Computed values

- orthorhombic K₃SbS₄: PBEsol highest zone-centre mode frequency (LO/TO splitting included) 378 cm^-1
- pyrochlore La₂Hf₂O₇: optB86b-vdW theoretical minimum vertical gap between the valence and conduction bands 4.31 eV
- α-KLuW₂O₈: PET-MAD, harmonic, on a structure that the potential relaxed and DFT didn't (remark: without LO-TO splitting) top zone-centre optical mode 894 cm^-1
- LaPdBi [F-43m]: vdW-DF2 cell length a 7.183 Å; vs observed: a = 6.82 Å
- FeBr₂ [P3̄m1]: r2SCAN+rVV10 ΔH_f -0.7 eV atom⁻¹; vs observed: formation enthalpy -249.8 kJ/mol (298 K)
- Heusler Pd₂ZrSn: r2SCAN, corrected for spin-orbit coupling ΔH_f -0.7 eV atom⁻¹
- V₂GeC [P6₃/mmc]: revPBE atomic volume 12 Å³/atom
- 1T-HfTe₂: revTPSS P-wave velocity 2.46 km s⁻¹, transverse speed of sound 1.58 km s⁻¹, θ_D 161 K
- MoF₅ [C2/m]: vdW-DF2 cell length a 9.667 Å, unit cell dimension b 14.482 Å, c 5.147 Å, β 96.92 deg; vs observed: a = 9.472, b = 14.12, c = 5.086 Å (single crystal, 100 K, single-crystal XRD, on the paper's own axes)
- cubic Dy₂O₃: PBEsol atomic volume 15 Å³/atom; vs observed: volume 15.01 Å³/atom (diffraction)
- Tl₂TeI₆ [P2₁/c]: r2SCAN+rVV10 atomic volume 40 Å³/atom; vs observed: volume 40.12 Å³/atom (diffraction)
- Mg3Cd [P63/mmc]: r2SCAN0 θ_D 316 K; vs observed: Debye temperature 290 K
- K₂CuNbS₄ [Fddd]: BLYP atomic volume 30 Å³/atom; vs observed: volume 26.50 Å³/atom (diffraction)
- Cs3Cu2I5 [Pnma], on the r2SCAN+rVV10 structure: an optimally tuned hybrid with spin-orbit coupling theoretical band gap 5.3 eV; vs observed: band gap 3.8 eV (single crystal)
- Ba₂ZnSi₂O₇ [C2/c]: RPBE ΔH_f -2.6 eV atom⁻¹
- Gd₄GaSbS₉ [Aea2]: B3LYP (remark: in its own antiferromagnetic order) magnetic moment per atom 0.0 Bohr magnetons per atom
- AlB2-type HoB₂: HSE06 ΔH_f -0.6 eV atom⁻¹
- MgO [Fm-3m]: HSEsol theoretical minimum vertical gap between the valence and conduction bands 6.69 eV; vs observed: band gap 7.7 eV (approximate)
- Co2MnGe [Fm-3m]: PBE spin contribution to the Mn magnetic moment 2.97 Bohr magnetons; vs observed: ordered moment 3.61 μB (for Mn, spin moment, neutron scattering)
- palmierite-type Ba₃V₂O₈: LAK ΔH_f -3.2 eV atom⁻¹
- BaFeSi4O10 [P4/ncc]: LAK atomic volume 14 Å³/atom; vs observed: volume 14.19 Å³/atom (diffraction)
- sillenite-type Bi₁₂SiO₂₀: MS2 B_0 64 GPa; vs observed: bulk modulus 63 GPa (powder, synchrotron X-ray diffraction under pressure)
- YbCd₆ [I23]: r2SCAN cohesive energy per atom 1.43 eV atom⁻¹
- B₄C [Cm]: revPBE+D3 cell length a 8.700 Å, unit cell dimension b 5.561 Å, c 5.010 Å, β 118.68 deg
- Ho-211 (BaHo₂CuO₅): B3LYP (remark: 4f moments left out) spin contribution to the Cu magnetic moment 0.67 Bohr magnetons
- L12 FeNi3 [Pm-3m]: r2SCAN cohesive energy per atom 4.79 eV atom⁻¹
- KV₂O₄(IO₃)₃ [Ima2], based on the r2SCAN crystal structure: HSE06 theoretical band gap 2.8 eV
- epsilon-FeSi [P2₁3]: RPBE P-wave velocity 7.92 km s⁻¹, transverse speed of sound 4.69 km s⁻¹, θ_D 690 K; vs observed: Debye temperature 515 K (calorimetric)
- NaInSe2 [R-3m]: vdW-DF3-opt2 cell length a 3.999 Å, c 20.861 Å; vs observed: a = 3.972, c = 20.89 Å (diffraction)
- C14 TiCr2 [P63/mmc]: SCAN magnetic moment per atom 0.0 Bohr magnetons per atom
- CsYCdSe3 [Cmcm]: RPBE cell length a 4.370 Å, unit cell dimension b 16.916 Å, c 11.399 Å; vs observed: a = 4.239, b = 15.819, c = 11.064 Å (153 K, diffraction, on the paper's own axes)
- BaAl4Se7 [Pc]: r2SCANh theoretical minimum vertical gap between the valence and conduction bands 3.55 eV